How well do first-principles methods describe LuNi2B2C (I4/mmm)?

Lattice constant c. Calculations give 10.51 Å with vdW-DF-cx, 10.62 Å with revPBE, 10.38 Å with LDA, 10.47 Å with PBE+D3, 10.33 Å with PBE0, 10.46 Å with AM05, 10.56 Å with PBE, 10.54 Å with r2SCAN, 10.45 Å with revPBE+D3, 10.38 Å with HSE06, 10.51 Å with MS2, 10.64 Å with BLYP, 10.31 Å with HSEsol and 10.47 Å with PBEsol. Experiment gives 10.631 Å (diffraction).

C33. Calculations give 337 GPa with r2SCAN, 277 GPa with PBE0, 325.1 GPa with PBEsol, 343 GPa with r2SCAN+D3, 347 GPa with LDA, 341 GPa with r2SCAN+rVV10, 322.9 GPa with PET-OMAD-S (machine-learned potential), 310 GPa with PBE, 283 GPa with HSE06, 297 GPa with BEEF-vdW, 272 GPa with vdW-DF2, 313 GPa with rev-vdW-DF2, 296 GPa with RPBE and 301 GPa with rVV10. Experiment gives 306.8 GPa (77 K, ultrasonic phase method).

C12. Calculations give 173 GPa with PBE+D3, 174 GPa with vdW-DF-cx, 167 GPa with rev-vdW-DF2, 169 GPa with vdW-DF3-opt2, 182 GPa with MS2, 173 GPa with r2SCAN, 158 GPa with HSE06, 158 GPa with PBE0, 192 GPa with LDA, 179 GPa with LAK, 158 GPa with PBE, 169 GPa with optB86b-vdW, 172.1 GPa with PBEsol and 132 GPa with vdW-DF2. Experiment gives 163.4 GPa (77 K, ultrasonic phase method).